crystal  space group  case  functional  result  measured
NdPtSn  P-62m  -  PBE  maximum atom-resolved spin moment 3.032 μ_B  -
KTiSSe  Pmm2  -  HSE06  maximum atom-resolved spin moment 0.805 μ_B  -
Ni3TeO6 (trinickel tellurate)  R3  -  PBEsol  maximum atom-resolved spin moment 1.510 μ_B  ordered moment = 2.03 μB (for Ni, neutron powder diffraction)
ZnInMnO4  Imma  -  r2SCAN  maximum atom-resolved spin moment 3.770 μ_B  -
Gd2O2S (gadolinium oxysulphide)  I4/mmm  -  WC  maximum atom-resolved spin moment 6.880 μ_B  Gd2O2S (P-3m1): ordered moment = 6.78 μB (powder, for Gd, 1.8 K, magnetisation plateau above 12 T)
KNaNiF4  Fmm2  +1% biaxial strain in the (110) plane  PBE  maximum atom-resolved spin moment 1.586 μ_B; strain energy 0.412 meV/atom; mean in-plane normal stress in the tension-positive convention 0.755 GPa  -
ZrTa2Mn3Si6  Immm  -  PBE  maximum atom-resolved spin moment 1.460 μ_B  -
MnFe6Ga6  Immm  -  PBE  maximum atom-resolved spin moment 3.630 μ_B  -
Ag2CoSnO4  Pc  -  PBE+U  maximum atom-resolved spin moment 2.670 μ_B  -
rutile nickelous fluoride  P4_2/mnm  -  mBJ  maximum atom-resolved spin moment 1.870 μ_B  ordered moment = 2 μB (rutile, for Ni)
LiCr3O2F6  P2_1/c  -  PBE+U  maximum atom-resolved spin moment 2.920 μ_B  -
Ag3AuV2O6  Pc  -  r2SCAN  maximum atom-resolved spin moment 1.090 μ_B  -
Re2O4Cl5  P1  -0.75% biaxial strain in the (001) plane  r²SCAN+rVV10  maximum atom-resolved spin moment 0.781 μ_B; strain energy 0.374 meV/atom; mean in-plane normal stress in the tension-positive convention -0.186 GPa  -
SrCoB3O7  Cmme  -  PBE+U  maximum atom-resolved spin moment 3.080 μ_B  -
Sr2IrCrO6  P4/mmm  -  PBE+U  maximum atom-resolved spin moment 2.790 μ_B  -
MnFe2Co3  Cmmm  -  PBEsol  maximum atom-resolved spin moment 3.061 μ_B  -
NaNiSiO4  P2_12_12_1  -  r2SCAN  maximum atom-resolved spin moment 2.010 μ_B  -
pyrochlore Y2Mn2O7  -  +1.5% biaxial strain in the (001) plane, other dimensions held  PBEsol  maximum atom-resolved spin moment 2.801 μ_B; strain energy 6.739 meV/atom; mean in-plane normal stress in the tension-positive convention 6.885 GPa  -
CrSBr (chromium thiobromide)  -  two-dimensional (2D) nanosheet, -1.2% uniaxial strain in its plane, at right angles to a shortest lattice vector  PBE  maximum atom-resolved spin moment 2.915 μ_B; strain energy 1.434 meV/atom; uniaxial stress as force per unit width (positive for tension) -1.306 N/m  -
Ba2RuPbO6  P4/mmm  +3.6% uniaxial strain along [100]  PBE  maximum atom-resolved spin moment 1.835 μ_B  -
Li2MnV3O8  P31c  -  PBE+U  maximum atom-resolved spin moment 4.580 μ_B  -
Sr2Fe2Ni5F18  P-1  -  r2SCAN  maximum atom-resolved spin moment 3.690 μ_B  -
BaSrMn2O6  P-6m2  spins alternating (0001) planes  PBE  maximum atom-resolved spin moment 2.480 μ_B; ΔE vs. FM start -232.8 meV per Mn atom  -
VSeO5  Pnma  -  r2SCAN  maximum atom-resolved spin moment 0.846 μ_B  -